- Al3NiRu2 (space group P-3m1): PET-OMAD-S (machine-learned potential) shear modulus (Hill average) 110.5 GPa, Young's modulus (Hill average) 278.1 GPa, highest zone-centre vibration of the computed cell 354.2 cm⁻¹, energy of mixing from RuAl and NiAl in the Pm-3m structure -63.08 meV/atom, Poisson's ratio (Hill average) 0.259, longitudinal speed of sound in a polycrystal 6.728 km/s
- B3N2P (space group I-4m2): DFT-PBEsol shear modulus (Hill average) 254.2 GPa, Young's modulus (Hill average) 582.4 GPa, elastic constant C11 613.0 GPa, elastic constant C12 50.69 GPa, elastic constant C13 143.0 GPa
- rutile O2Sn (space group P4_2/mnm), relaxed from the Pnnm structure: DFT-PBEsol shear modulus (Hill average) 88.16 GPa, Young's modulus (Hill average) 229.4 GPa, elastic constant C11 230.4 GPa, elastic constant C12 163.2 GPa, elastic constant C13 144.3 GPa; vs measured: shear modulus = 101.8 GPa (rutile), Young's modulus = 263 GPa (298 K), C11 = 261.7 GPa (single crystal), C12 = 177.2 GPa (cassiterite (rutile structure), 298 K), C13 = 155.5 GPa (single crystal)
- zincite (OZn), -0.5% (0001) biaxial strain: DFT-PBEsol shear modulus (Hill average) 39.05 GPa, Young's modulus (Hill average) 107.8 GPa, elastic constant C11 204.2 GPa, elastic constant C12 129.1 GPa, elastic constant C13 115.0 GPa; vs measured: unstrained OZn (P63mc): shear modulus = 45.6 GPa (polycrystal, 298 K, density 5700 kg/m3, read from graph), Young's modulus = 123 GPa, C12 = 121.1 GPa (single crystal, 300 K), C13 = 105.1 GPa (single crystal, 300 K); unstrained OZn (zincite, P63mc): C11 = 209.7 GPa (single crystal, 298 K)